Computed values

Cs2Zn3ZrF12 in R-3m, No. 166 / SevenNet-l3i5 (machine-learned potential) / formation enthalpy -2.87 eV atom⁻¹
Sn2GePb2 in Imm2, No. 44 / r²SCAN+rVV10 / formation enthalpy 0.18 eV atom⁻¹
TaW3S7Se in P3m1, No. 156, +3% biaxial strain in the (0001) plane, other dimensions held / GFN1-xTB (tight binding) / average DOS within approximately ±0.4 eV of the Fermi level 0.244 states/eV per atom / strain energy per atom 20.67 meV/atom / mean in-plane stress σ_∥ (positive = tensile) 6.046 GPa
BiVO4 in Cmmm / PBEsol / mean atomic volume 12.7 Å3/atom [lab value: BiVO4 (Pbcn): volume = 13.46 Å³/atom (diffraction)]